{"formula": "Tl₂Ga₂SSe₃", "sg": "P3m1, No. 156", "xc": "optB88-vdW", "volume [Å³ per atom]": 28.5}
{"formula": "Zn₄TeSe₃", "sg": "P4̄3m, No. 215", "xc": "PBE", "volume [Å³ per atom]": 25.0}
{"formula": "GeSnBr2I2", "sg": "R3m", "xc": "rev-vdW-DF2", "volume [Å³ per atom]": 34.8}
{"formula": "Pt2GeSi", "sg": "Pmn21", "xc": "PET-MAD-S 1.6 (machine-learned potential)", "volume [Å³ per atom]": 15.8}
{"formula": "ClF₃", "sg": "Cmc2₁, No. 36", "lab value": "ClF3 (P21/c): volume = 16.09 Å³/atom (diffraction)", "xc": "PET-OMAD-S+D3(BJ) (machine-learned potential)", "volume [Å³ per atom]": 15.5}
{"formula": "PtNi₃Ge₂Si₂", "sg": "Pm, No. 6", "case": "+3.6% biaxial strain in the (100) plane", "xc": "PBEsol", "volume [Å³ per atom]": 13.7}
{"formula": "CuO", "sg": "P4/nmm", "lab value": "CuO (C2/c): volume = 10.11 Å³/atom (diffraction)", "xc": "LDA", "volume [Å³ per atom]": 10.8}
{"formula": "B2 ScRu", "case": "+1% biaxial strain in the (111) plane", "lab value": "unstrained ScRu (Pm-3m): volume = 16.43 Å³/atom (diffraction)", "xc": "PBE", "volume [Å³ per atom]": 16.7}